According to DFT-r2SCAN, TaRh2B4 (Immm) has a cell length a of 3.130 Å, a unit-cell parameter b of 3.276 Å, a c of 12.91 Å, a ρ of 10.78 g/cm³, an average nearest-neighbor distance of 2.021 Å and a smallest first-neighbour distance of boron of 1.810 Å.

According to r2SCAN+rVV10, Mo₄SSe₅Te₂ (#6) has a cell length a of 5.793 Å, a unit-cell parameter b of 3.345 Å, a c of 13.30 Å, a ρ of 6.869 g/cm³, an average nearest-neighbor distance of 2.532 Å and a cell angle beta (conventional cell) of 90.02 degrees.

At the DFT-r2SCAN level, GaAl₂N₃ (#186) ((0001) plane strained biaxially by -1%) shows a cell length a of 3.100 Å, a c of 15.25 Å, a ρ of 4.335 g/cm³, an average nearest-neighbor distance of 1.892 Å, a smallest first-neighbour distance of aluminum of 1.885 Å and a longest Al bond length in the first coordination shell of 1.893 Å.

According to DFT-r2SCAN, ZrIn₂Ga (#139) has a cell length a of 4.107 Å, a c of 9.781 Å, a ρ of 7.862 g/cm³ and an average nearest-neighbor distance of 2.904 Å.

According to DFT-r2SCAN, ZrReSn₂S₈ (#12) has a cell length a of 12.60 Å, a unit-cell parameter b of 7.445 Å, a c of 7.047 Å, a ρ of 4.602 g/cm³, an average nearest-neighbor distance of 2.466 Å and a cell angle beta (conventional cell) of 122.7 degrees.

Experiment gives MnNi3 (Pm-3m) a = 3.58 Å (cP4). At the DFT-r2SCAN level, L12 MnNi₃ shows a cell length a of 3.548 Å, a ρ of 8.589 g/cm³, an average nearest-neighbor distance of 2.509 Å, a smallest first-neighbour distance of manganese of 2.509 Å and a longest Mn bond length in the first coordination shell of 2.509 Å.

When Cu2HgSnS4 (I-42m) is measured, a = 5.575 Å (tetragonal) and the density is 5.646 g/cm³ (stannite, 300 K, X-ray). According to DFT-r2SCAN, Cu₂HgSnS₄ (#121) has a cell length a of 5.588 Å, a c of 10.93 Å, a ρ of 5.593 g/cm³, an average nearest-neighbor distance of 2.357 Å, a smallest first-neighbour distance of sulfur of 2.307 Å and a longest S bond length in the first coordination shell of 2.570 Å.

At the r2SCAN+D3(BJ) level, CsH₂I (#59) shows a cell length a of 5.448 Å, a unit-cell parameter b of 5.631 Å, a c of 7.985 Å, a ρ of 3.549 g/cm³ and an average nearest-neighbor distance of 1.962 Å.

Experiment gives unstrained Li2O (Fm-3m) a density of 2 g/cm³ (293 K). According to DFT-r2SCAN, Li₂O (#62) (+0.5% [010] uniaxial strain) has a cell length a of 5.052 Å, a unit-cell parameter b of 3.105 Å, a c of 5.808 Å, a ρ of 2.178 g/cm³, an average nearest-neighbor distance of 1.939 Å and a smallest first-neighbour distance of oxygen of 1.937 Å.

According to DFT-r2SCAN, SrCaCl₄ (#65) has a cell length a of 9.274 Å, a unit-cell parameter b of 9.300 Å, a c of 4.312 Å, a ρ of 2.407 g/cm³ and an average nearest-neighbor distance of 2.771 Å.

At the r2SCAN+D3(BJ) level, AsSeI (#11) shows a cell length a of 6.805 Å, a unit-cell parameter b of 3.911 Å, a c of 6.871 Å, a ρ of 5.106 g/cm³, an average nearest-neighbor distance of 2.645 Å and an average distance from I to its 3 nearest neighbors of 3.067 Å.

At the DFT-r2SCAN level, ZrRhPdAg (#47) shows a cell length a of 3.725 Å, a unit-cell parameter b of 4.058 Å, a c of 4.303 Å, a ρ of 10.43 g/cm³ and an average nearest-neighbor distance of 2.754 Å.

At the DFT-r2SCAN level, Nb₂Fe (#164) (under 2.5 GPa) shows a cell length a of 4.402 Å, a c of 5.393 Å, a ρ of 8.867 g/cm³, an average nearest-neighbor distance of 2.636 Å and an avg. NN distance at the Nb site (8 neighbors) of 2.699 Å.

At the DFT-r2SCAN level, IrPt₂Al₂ (#164) shows a cell length a of 4.107 Å, a c of 5.172 Å, a ρ of 13.99 g/cm³, an average nearest-neighbor distance of 2.515 Å, a smallest first-neighbour distance of aluminum of 2.508 Å and a longest Al bond length in the first coordination shell of 3.003 Å.

Experimentally, BaCu (P63/mmc) has a = 4.499, c = 16.25 Å. At the DFT-r2SCAN level, BaCu (#194) shows a cell length a of 4.461 Å, a c of 16.56 Å, a ρ of 4.675 g/cm³, an average nearest-neighbor distance of 2.939 Å and an average distance from Cu to its 3 nearest neighbors of 2.576 Å.

In the lab, Te (hcp) at ambient pressure shows a density of 6240 kg/m³. According to DFT-HSE06, Te (R-3) (at 1 GPa) has a cell length a of 12.22 Å, a c of 4.805 Å, a ρ of 6.133 g/cm³, an average nearest-neighbor distance of 2.799 Å, a smallest first-neighbour distance of tellurium of 2.799 Å and a longest Te bond length in the first coordination shell of 3.507 Å.

According to DFT-r2SCAN, SrMgPtGe₂ (#119) ((001) plane strained biaxially by +0.75%) has a cell length a of 4.322 Å, a c of 11.07 Å, a ρ of 7.262 g/cm³, an average nearest-neighbor distance of 2.731 Å, a smallest first-neighbour distance of platinum of 2.628 Å and a longest Pt bond length in the first coordination shell of 2.628 Å.

According to DFT-r2SCAN, PbB₂SnO₆ (#148) (+3% [0001] uniaxial strain) has a cell length a of 4.942 Å, a c of 17.44 Å, a ρ of 5.989 g/cm³, an average nearest-neighbor distance of 1.566 Å, a smallest first-neighbour distance of boron of 1.376 Å and a longest B bond length in the first coordination shell of 1.376 Å.

According to DFT-PBEsol, Hf4ZnSnN2 (P-6m2) has a cell length a of 3.223 Å, a c of 14.02 Å, a ρ of 12.20 g/cm³ and an average nearest-neighbor distance of 2.404 Å.

At the DFT-HSE06 level, KTlPb₂Br₆ (#146) shows a cell length a of 8.105 Å, a c of 20.69 Å, a ρ of 4.814 g/cm³ and an average nearest-neighbor distance of 3.096 Å.

According to DFT-r2SCAN, Pb3ZnSeTe3 (Amm2) has a cell length a of 4.463 Å, a unit-cell parameter b of 12.07 Å, a c of 9.834 Å, a ρ of 7.198 g/cm³, an average nearest-neighbor distance of 2.807 Å and an average distance from Pb to its 2 nearest neighbors of 2.965 Å.

At the DFT-r2SCAN level, In₂PAs (#160) ((0001) plane strained biaxially by +3%) shows a cell length a of 4.375 Å, a c of 40.94 Å, a ρ of 4.927 g/cm³, an average nearest-neighbor distance of 2.605 Å, a smallest first-neighbour distance of indium of 2.565 Å and a longest In bond length in the first coordination shell of 2.666 Å.

At the DFT-r2SCAN level, GeSi₃ (#148) (+0.5% [0001] uniaxial strain) shows a cell length a of 9.497 Å, a c of 5.832 Å, a ρ of 3.431 g/cm³, an average nearest-neighbor distance of 2.345 Å, a smallest first-neighbour distance of germanium of 2.431 Å and a longest Ge bond length in the first coordination shell of 2.447 Å.

According to DFT-HSE06, Cd3ZnTe4 (Amm2) (-1.5% uniaxial strain along [100]) has a cell length a of 4.492 Å, a unit-cell parameter b of 9.139 Å, a c of 13.06 Å, a ρ of 5.657 g/cm³, an average nearest-neighbor distance of 2.752 Å and a smallest first-neighbour distance of tellurium of 2.692 Å.

According to DFT-r2SCAN, Fr₅HF₄ (#87) has a cell length a of 9.826 Å, a c of 6.214 Å, a ρ of 6.599 g/cm³ and an average nearest-neighbor distance of 3.072 Å.

When TiCo3 (Pm-3m) is measured, a = 3.614 Å (cubic). According to DFT-r2SCAN, L12 TiCo₃ (remark: doubtful) has a cell length a of 3.586 Å, a ρ of 8.090 g/cm³, an average nearest-neighbor distance of 2.536 Å, a smallest first-neighbour distance of titanium of 2.536 Å and a longest Ti bond length in the first coordination shell of 2.536 Å.

In the lab, CaSi (Cmcm) shows a = 4.59, b = 10.795, c = 3.91 Å (diffraction, on the paper's own axes) and a density of 2.39 g/cm³. According to DFT-r2SCAN, CrB-type CaSi (Cmcm) has a cell length a of 4.545 Å, a unit-cell parameter b of 10.69 Å, a c of 3.903 Å, a ρ of 2.387 g/cm³, an average nearest-neighbor distance of 2.764 Å and a smallest first-neighbour distance of silicon of 2.442 Å.

At the DFT-r2SCAN level, ScZnRhO4 (Imma) shows a cell length a of 6.128 Å, a unit-cell parameter b of 6.156 Å, a c of 8.406 Å, a ρ of 5.808 g/cm³, an average nearest-neighbor distance of 2.002 Å and a smallest first-neighbour distance of rhodium of 2.070 Å.

As measured, GdScO3 (Pnma) has a = 5.745, b = 7.929, c = 5.481 Å (diffraction, on the paper's own axes) and a density of 6.638 g/cm³ (perovskite, from unit-cell volume). According to DFT-PBEsol, GdScO3 (Pnma) has a cell length a of 5.716 Å, a unit-cell parameter b of 7.900 Å, a c of 5.446 Å, a ρ of 6.758 g/cm³, an average nearest-neighbor distance of 2.115 Å and a smallest first-neighbour distance of gadolinium of 2.246 Å.

At the DFT-r2SCAN level, CuPt-ordered GaAlAs₂ (under 1.5 GPa) shows a cell length a of 3.986 Å, a c of 19.52 Å, a ρ of 4.573 g/cm³, an average nearest-neighbor distance of 2.440 Å, a smallest first-neighbour distance of gallium of 2.442 Å and a longest Ga bond length in the first coordination shell of 2.443 Å.

At the DFT-r2SCAN level, Cs₃K₂AuSb₂ (#166) ((0001) plane strained biaxially by -1.2%) shows a cell length a of 6.175 Å, a c of 29.45 Å, a ρ of 4.699 g/cm³, an average nearest-neighbor distance of 3.313 Å, a smallest first-neighbour distance of potassium of 3.645 Å and a longest K bond length in the first coordination shell of 3.837 Å.

According to DFT-PBEsol, ScAlN₂ (#160) has a cell length a of 3.250 Å, a c of 16.20 Å, a ρ of 3.359 g/cm³, an average nearest-neighbor distance of 1.948 Å, a smallest first-neighbour distance of nitrogen of 1.894 Å and a longest N bond length in the first coordination shell of 2.126 Å.